DFT results

## monoclinic NaTiSe4 in P21/c, +3% biaxial strain in the (010) plane, other dimensions held
HSE results
computed band gap E_g: 1.89 eV

## hexagonal CaFe5 in P6/mmm
r²SCAN results
density of states within about 0.2 eV of the Fermi energy: 0.756 states/eV per atom
spin polarisation near the Fermi level: -67.86 %
largest local magnetic moment (spin contribution): 2.832 μB

## NbV2C2 in R-3m
PET-OMAD-S (machine-learned potential) results
remark: without LO-TO splitting
top zone-centre optical mode: 640 cm^-1

## Co5Pt2 in C2/m
PBEsol+DMFT results
largest long-lived d-shell local moment in the paramagnetic state: 0.955 μB
maximum instantaneous local moment of a d shell: 1.691 μB
quasiparticle mass renormalization: 2.430

## trigonal Ti3TaSe8 in P-3m1
MACE-MPA-0 (machine-learned potential) results
remark: doubtful: it includes the strain energy of another functional's geometry
E_form: -1.03 eV per atom

## cubic Sr2CoPO6 in Fm-3m
PBEsol+SOC results
density of states within about 0.2 eV of the Fermi energy: 0.385 states/eV per atom
largest local magnetic moment (spin contribution): 2.808 μB
maximum absolute local orbital moment: 0.131 μB

## orthorhombic Hf11Ru in Immm
GGA-PBEsol results
V/N: 20.8 Å3/atom

## Ge2N2O in Imm2, +2% biaxial strain in the (100) plane, other dimensions held
HSE06@PBE results
computed band gap E_g: 3.87 eV

## tetragonal Ca5Bi2O2 in P4/mmm, +3.6% biaxial strain in the (001) plane
PBEsol+D3 results
E(ε) − E(0): 24.34 meV atom⁻¹
average in-plane normal stress (+ tensile, − compressive): 4.390 GPa

## β-InSe in P63/mmc, +1% uniaxial strain along [0001]
r²SCAN+D3(BJ) results
avg. transverse strain ε_T: -0.109 %

## triclinic Zn3PbHg2S6 in P1, on the lattice of Zn3CdHg2S6
PBEsol0 results
computed band gap E_g: 2.38 eV

## VSn2 in Fddd
PET-OMat-S (machine-learned potential) results
V/N: 20.5 Å3/atom
observed: volume 20.24 Å³/atom (diffraction)

## trigonal CV2 in P-3m1
GFN1-xTB (tight binding) results
V/N: 10.8 Å3/atom
observed: CV2 (Pbcn): volume 10.99 Å³/atom (diffraction)

## orthorhombic RbAsS3 in Immm, on the lattice of CsAsS3
mBJ results
hole conductivity effective mass (directional harmonic mean): 2.040 m_e

## Ni3As2O8 in P-1
HSE results
remark: doubtful: the run may have ended in a false, metastable or unconverged electronic or spin state
largest local magnetic moment (spin contribution): 1.758 μB

## GeSi6C3 in R3m, at 3 GPa
SCAN+rVV10 results
remark: doubtful: the cell's symmetry or starting geometry may have kept it from a lower structure
density of states within about 0.2 eV of the Fermi energy: 0.270 states/eV per atom